Calculated properties

zinc blende GaAs in F4̄3m, (110) biaxial strain, ε = -1% / GGA-PBE (remark: doubtful: the gap is so narrow that the bands may be inverted) / harmonic average of the effective mass of holes over crystal directions: 0.041 m_e; vs experiment: unstrained GaAs (F-43m): hole mass 0.5 m_e (298 K)
ordered NiPtGe₀.₅Si₁.₅ in Pm, uniaxial strain ∥ [010]: -1.6% / MACE-MPA-0 (machine-learned potential) / E(ε) − E(0): 1.036 meV per atom / uniaxial stress (tension positive): -1.453 GPa
InGa₂AsSb₂ in Cm, +2.4% uniaxial deformation along [100], cell otherwise fixed / GGA-PBEsol / E(ε) − E(0): 4.860 meV per atom / uniaxial stress (tension positive): 2.332 GPa
MgO in Fm3̄m / PW91 / bulk modulus: 139 GPa; vs experiment: bulk modulus 162.8 GPa (298 K, isothermal)
In2AlBN4 in Cm / PET-OMAD-S (machine-learned potential) / formation enthalpy: -0.33 eV/atom
ordered Hf₀.₄Zr₀.₆O₂ in C2/m / GGA-PBEsol / calculated VBM–CBM gap: 3.29 eV
Sr₃TeO₆ in R3̄ / r²SCAN / formation enthalpy: -2.54 eV/atom
SiSSe in P3m1 / PBE+D3(BJ) / formation enthalpy: -0.51 eV/atom
ZrPdSe₄ in P2/m, uniaxial strain ∥ [001]: -1.2% / rev-vdW-DF2 / mean atomic volume: 22.5 Å^3/atom
NiPt in P3m1, (112̄0) biaxial strain, ε = -1.6% / GGA-PBE / magnetic moment: 0.49 Bohr magnetons per atom; vs experiment: unstrained Ni0.5Pt0.5 (alloy, Fm-3m): saturation moment per atom 0.22 μB (average moment per atom)
HfTi₂N₃ in I4/mmm, (001) biaxial strain, ε = +2.25% / GGA-PBE / unit-cell parameter a: 3.161 Å / unit-cell edge length c: 13.00 Å / crystal density: 8.087 g/cc / mean distance to the closest neighbouring atom: 2.103 Å / minimum first-shell coordination distance d_min of Hf: 2.190 Å / distance from hafnium to the furthest atom in its first coordination sphere: 2.235 Å
ordered Cd₀.₅Mg₀.₅Te₀.₈₇₅Se₀.₁₂₅ in P3m1 / RPBE / harmonic average of the effective mass of holes over crystal directions: 0.346 m_e
SrAl₂HfO₆ in P4/mmm, at p = 3 GPa / GGA-PBEsol / calculated VBM–CBM gap: 2.07 eV
Ba₂ZrPbO₆ in P4/mmm, lattice fixed to that of Ba₂ZrTiO₆ / GGA-PBEsol / calculated VBM–CBM gap: 2.40 eV
ordered Sc₀.₆In₀.₄N in R3̄m, uniaxial strain ∥ [0001]: -2% / GGA-PBEsol / electron effective mass m*: 0.39 m_e
ZnGaAlO₄ in Imma, +4.5% biaxial strain parallel to (100), zero out-of-plane strain / r²SCAN / E(ε) − E(0): 55.72 meV per atom / average in-plane stress (σxx + σyy)/2 (tensile > 0): 18.27 GPa
CsInCl₄ in P4₂/nmc, at p = 4 GPa / GGA-PBEsol / unit-cell parameter a: 6.694 Å / unit-cell edge length c: 7.989 Å / crystal density: 3.613 g/cc / mean distance to the closest neighbouring atom: 2.487 Å / minimum first-shell coordination distance d_min of In: 2.332 Å / distance from indium to the furthest atom in its first coordination sphere: 2.332 Å
WP in I4₁md / PET-MAD-S 1.6 (machine-learned potential) / mean atomic volume: 14.4 Å^3/atom; vs experiment: WP (Pnma): volume 14.39 Å³/atom (diffraction)
Tl3Ga3S2Se4, sheet / HSE06@PBE / ionization potential (IP): 6.30 eV
AuInTe2 in R3m / GGA-PBE / formation enthalpy: -0.22 eV/atom
InAl6P5As2 in Imm2 / HSEsol / calculated VBM–CBM gap: 1.82 eV
HfTi2NbN4 in P2/m / LAK / density of states N(E) averaged over approximately EF ± 0.2 eV: 0.404 states/eV per atom
LaPd₂Ge₂ in I4/mmm, lattice fixed to that of LaNi₂Ge₂ / r²SCAN / density of states N(E) averaged over approximately EF ± 0.2 eV: 0.485 states/eV per atom
ordered Sn₀.₂₅Si₀.₇₅ in P4̄m2, (001) biaxial strain, ε = -1.5% / PET-OMat-S (machine-learned potential) / frequency of the lowest Γ-point optical mode (negative values denote imaginary frequencies): 95.70 cm⁻¹
ordered WS₀.₂₅Te₁.₇₅ in Cm / optB88-vdW / mean atomic volume: 26.2 Å^3/atom
V₆Cu₂CO in P4/mmm / revTPSS / density of states N(E) averaged over approximately EF ± 0.2 eV: 1.011 states/eV per atom
CuFCl in F4̄3m / PBE+U / mean atomic volume: 14.9 Å^3/atom
ordered Sn₀.₅GeSi₁.₅N₄ in Pm, +3.6% biaxial strain parallel to (001), zero out-of-plane strain / GGA-PBEsol / electron effective mass m*: 0.30 m_e
Y₃Pd₄ in R3̄, uniaxial strain ∥ [0001]: +1.5% / LAK / density of states N(E) averaged over approximately EF ± 0.4 eV: 0.496 states/eV per atom
ordered AlP₀.₅As₀.₅ in P3m1 / GGA-PBEsol / frequency of the lowest Γ-point optical mode (negative values denote imaginary frequencies): 82.51 cm⁻¹
Fe₈CuNi₃ in P3̄m1 / SevenNet-0 (machine-learned potential) / second-order elastic constant C44: 24.85 GPa / Hill-averaged Poisson ratio: 0.371 / vL (polycrystal): 3.784 km s⁻¹ / vt (polycrystal): 1.713 km s⁻¹ / θD from the mean sound velocity: 253.9 K
B1 AlN / optB86b-vdW / G_VRH: 222.7 GPa / VRH-averaged elastic modulus E: 520.0 GPa / second-order elastic constant C11: 447.2 GPa / second-order elastic constant C12: 167.5 GPa / second-order elastic constant C44: 304.2 GPa; vs experiment: AlN (P63mc): shear modulus 130 GPa (polycrystal, ultrasonic), Young's modulus 330 GPa (commercial ceramic)